Q: What does DFT (r2SCAN) give for AuCs$_5$O$_2$S (P4/mmm)?
A: The electron effective mass is 1.00 m_e.

Task: estimate the HSE06+D3 result for CH2ClF (P21).
Answer: lattice constant a 5.061 Å, density 1.631 g/cm³, mean distance to the nearest neighbour 1.278 Å, β of the conventional cell 107.6 °, shortest distance from C to its first shell of neighbours 1.085 Å and longest distance from C to its first shell of neighbours 1.086 Å
When it is measured, a = 6.768, b = 4.148, c = 5.021 Å (30 K, neutron powder diffraction, on the paper's own axes).

Task: estimate the MVS result for GeO$_8$Si$_2$Ti (Immm) (+1.6% biaxial strain parallel to (001)).
Answer: calculated smallest direct gap 2.191 eV

Q: What does DFT (PBEsol) give for Bi$_2$KMg$_4$Sb (P4/mmm) (+2.4% [001] uniaxial strain, lateral dimensions fixed)?
A: The lowest optical phonon at the zone centre (negative if imaginary) is 40.58 cm⁻¹.

Task: estimate the DFT (PBEsol) result for Ag$_2$Cs$_2$Te$_4$Ti (C222).
Answer: formation energy -0.72 eV/atom

Task: estimate the DFT (PBEsol) result for Cs$_2$I$_2$Na$_2$O (I4/mmm).
Answer: electron effective mass 0.30 m_e

Task: estimate the DFT (r2SCAN) result for half-Heusler NbIrGe (F-43m).
Answer: hole mass (harmonic mean over directions) 0.650 m_e, shear modulus (Hill average) 84.65 GPa, Young's modulus (Hill average) 223.5 GPa, elastic constant C11 291.6 GPa and elastic constant C12 164.9 GPa

Q: What does DFT (PBEsol) give for MgScZr (I4mm)?
A: The resistivity at 300 K is 38.5 μΩ cm.

Task: estimate the DFT (LDA) result for Al$_4$BSb$_5$ (R3m).
Answer: volume 26.2 Å³/atom

Q: What does DFT (r2SCAN) give for In$_2$NbO$_8$Ta (P2) (+1.5% biaxial strain parallel to (010))?
A: The static dielectric constant is 19.4.

Q: What does DFT (PBEsol) give for AsCl$_5$Rb$_2$ (I4mm)?
A: The bulk modulus is 12 GPa.

Task: estimate the DFT (PBEsol) result for Mg$_2$PbS$_2$Se$_2$Sn (Cm) (+2% strain applied along the [001] axis).
Answer: lowest optical phonon at the zone centre (negative if imaginary) 55.51 cm⁻¹

Task: estimate the DFT (r2SCAN) result for ScTe (P4/nmm).
Answer: lattice constant a 4.017 Å, lattice constant c 6.363 Å, density 5.583 g/cm³ and mean distance to the nearest neighbour 2.918 Å
Measurements on ScTe (hexagonal, P63/mmc) find a density of 5.65 g/cm³ (298 K).

Q: What does PET-OMAD-S (machine-learned potential) give for Cs3TaS2Se2 (Fmm2)?
A: The shear modulus (Hill average) is 5.38 GPa, the Young's modulus (Hill average) is 14.47 GPa, the Poisson's ratio (Hill average) is 0.345, the longitudinal speed of sound in a polycrystal is 2.260 km/s, the transverse speed of sound in a polycrystal is 1.100 km/s and the elastic Debye temperature is 110.0 K.

Task: estimate the DFT (r2SCAN) result for Hg$_4$MgSeTe$_5$Zn (Cm).
Answer: formation energy -0.42 eV/atom

Task: estimate the PBEsol+DMFT result for IrNiPtTi (Pmmm).
Answer: largest lasting moment of a d shell in the paramagnet 0.179 μB, largest instantaneous moment of a d shell 1.565 μB and mass enhancement of the quasiparticles 1.329